crystal & symmetry & system & theory & remark & highest-frequency Γ mode without LO–TO splitting [cm⁻¹] & measured \\
\hline
ZnCd$_2$Se$_3$ & P3m1 & - & PBEsol & without LO-TO splitting & 229 & - \\
KAgBiCl$_6$ & C2 & - & r2SCAN & without LO-TO splitting & 259 & - \\
MnCo$_7$ & Fm-3m & - & HSE06 & without LO-TO splitting & 301 & - \\
Sn2AsS & R-3m & - & SevenNet-0 (machine-learned potential) & without LO-TO splitting & 148 & - \\
Cs3RbAs4H4 & P1 & at 1 GPa & MACE-MPA-0+D3(BJ) (machine-learned potential) & without LO-TO splitting & 1768 & - \\
D03 Fe3Ga & Fm-3m & +4.5% shear strain between [001] and [110] & PBEsol & without LO-TO splitting & 309 & - \\
SnMgSe$_2$ & P6$_3$mc & uniaxial [1-100] strain of +1.6% & r2SCAN+rVV10 & without LO-TO splitting & 305 & - \\
bixbyite-type Al$_2$O$_3$ & - & - & SevenNet-l3i5 (machine-learned potential) & without LO-TO splitting & 778 & Al2O3 (corundum, R-3c): highest zone-centre phonon 751 cm⁻¹ (ceramic, Raman backscattering) \\
In$_2$S$_3$ & C2/m & ε$_{biax}$ = +2% in the (001) plane & PBEsol & without LO-TO splitting & 297 & unstrained In2S3 (beta, I41/amd): highest zone-centre phonon 368 cm⁻¹ (300 K, Raman) \\
Lu$_2$O$_2$S & P6$_3$/mmc & - & r2SCAN & without LO-TO splitting & 555 & - \\
BaSrCdF$_6$ & Imm2 & - & r2SCAN & without LO-TO splitting & 358 & - \\
SrNiZnAl$_2$ & I4mm & - & PET-OMat-S (machine-learned potential) & without LO-TO splitting & 284 & - \\
Ta2VMoC4 & R3m & - & PBEsol & without LO-TO splitting & 698 & - \\
Ca$_3$CoC$_4$ & C2/m & ε$_{biax}$ = +0.5% in the (100) plane & PBEsol & doubtful: the cell may not be fully relaxed; without LO-TO splitting & 1622 & - \\
Lu2TeS & R-3m & - & HSE06 & without LO-TO splitting & 315 & - \\
PbSe$_2$ & I4/mcm & uniaxial [100] strain of -0.75% & r2SCAN & doubtful: the cell may not be fully relaxed; without LO-TO splitting & 272 & - \\
BeCd4Se3Te2 & Imm2 & on the lattice of BeZn4Se3Te2 & PBEsol & without LO-TO splitting & 533 & - \\
HfAu & P4/nmm & - & MACE-MPA-0 (machine-learned potential) & without LO-TO splitting & 158 & - \\
CuInBr$_4$ & I-4 & - & PBEsol & without LO-TO splitting & 215 & - \\
MgLi2SnSe3Te & Cm & - & PET-OMat-S (machine-learned potential) & without LO-TO splitting & 329 & - \\
Mg2Cd3ZnTe6 & P-4m2 & - & PET-MAD-S 1.6 (machine-learned potential) & without LO-TO splitting & 291 & - \\
CoSi & Pnma & - & HSE06 & without LO-TO splitting & 466 & CoSi (B20 cubic, P213): highest zone-centre phonon 423.4 cm⁻¹ (single crystal, 40 K, inelastic neutron scattering) \\
KLi$_2$F$_3$ & Immm & ε$_{biax}$ = +1.6% in the (010) plane & LDA & without LO-TO splitting & 488 & - \\
KInO$_2$ & P6$_3$/mmc & +2% (11-20) biaxial strain, out-of-plane dimension fixed & LDA & without LO-TO splitting & 500 & - \\
AlN & R3m & 2.5 GPa & PBEsol & without LO-TO splitting & 855 & AlN (F-43m): highest zone-centre phonon 646 cm⁻¹ (film, infrared spectroscopic ellipsometry) \\
InGa$_2$B$_2$As$_5$ & R3m & - & PET-OMat-S (machine-learned potential) & without LO-TO splitting & 612 & - \\
In$_5$Ga$_2$P$_5$As$_2$ & R3m & +1.5% (0001) biaxial strain, out-of-plane dimension fixed & r2SCAN & without LO-TO splitting & 356 & - \\
TiP$_4$ & C2/m & - & PET-OMat-S (machine-learned potential) & without LO-TO splitting & 436 & - \\
MgNi2Sb & Fm-3m & - & LDA & without LO-TO splitting & 286 & - \\
TiNH & F-43m & - & PBEsol & doubtful: the cell's symmetry or starting geometry may have kept it from a lower structure; without LO-TO splitting & 1100 & - \\
Sr2Ca2Zn2P2BiSb & Cm & - & r2SCAN & without LO-TO splitting & 275 & - \\
ordered Cd$_{0.2}$Hg$_{0.8}$S & I-4 & - & PBEsol & without LO-TO splitting & 282 & - \\